Simulation summary

Na2CdSnS4 (C2) was studied in r2SCANh, where its calculated band gap equals 3.08 eV.

Experiment gives SrBi2O6 (P-31m) an optical gap of 2.0 eV (diffuse reflectance). SrBi2O6 (P-31m) (single point on the r2SCAN geometry) was studied in PBE0, where its calculated band gap equals 3.49 eV.

Experiment gives Ga4SnS7 (Pc) a band gap of 3.1 eV (monoclinic). Ga4SnS7 (Pc) (single point on the r2SCAN geometry) was studied in PBE0, where its calculated band gap equals 3.93 eV.

Within r2SCAN0, BaNd2ZnO5 (I4/mcm) (remark: 4f levels left out) is found to have a calculated band gap of 5.60 eV.

iridium triantimonide (Im-3) (single point on the r2SCAN geometry) was studied in LC-ωPBE, where its calculated band gap equals 4.70 eV.

In the lab, CeRu4Sb12 (Im-3) shows an optical gap of 0.05 eV (filled skutterudite, zero gap from resistivity, optical). Within HSE06 hybrid DFT, skutterudite CeRu4Sb12 is found to have a calculated band gap of 0.00 eV.

As measured, BaGa4Se7 (Pc) has a band gap of 2.73 eV. BaGa4Se7 (Pc) was studied in HSE06 hybrid DFT, where its calculated band gap equals 2.56 eV.

In the lab, CoCl2 (R-3m) shows an optical gap of 3.35 eV (single crystal, charge-transfer absorption edge). CdCl2-type cobalt chloride was studied in DFT (PBEsol), where its calculated band gap equals 0.35 eV.

When Cs2ZnGe3Te8 (P212121) is measured, the band gap is 1.07 eV (orthorhombic). Within B3LYP, Cs2ZnGe3Te8 (P212121) (r2SCAN+rVV10 optimized structure) (remark: it relaxed far from the starting structure) is found to have a calculated band gap of 1.51 eV.

Cs2Hg3I8 (Cm) (r2SCAN+rVV10 optimized structure) was studied in PBEsol-1/2, where its calculated band gap equals 2.49 eV.

Measurements on AlSb (F-43m) find a band gap of 1.6 eV (zincblende, 0 K). aluminum antimonide (F-43m) was studied in HSE06+D3, where its calculated band gap equals 1.71 eV.

When B4C (icosahedral, R-3m) is measured, the band gap is 2.0 eV. boron carbide (Cm) (single point on the r2SCAN geometry) was studied in r2SCAN0, where its calculated band gap equals 4.68 eV.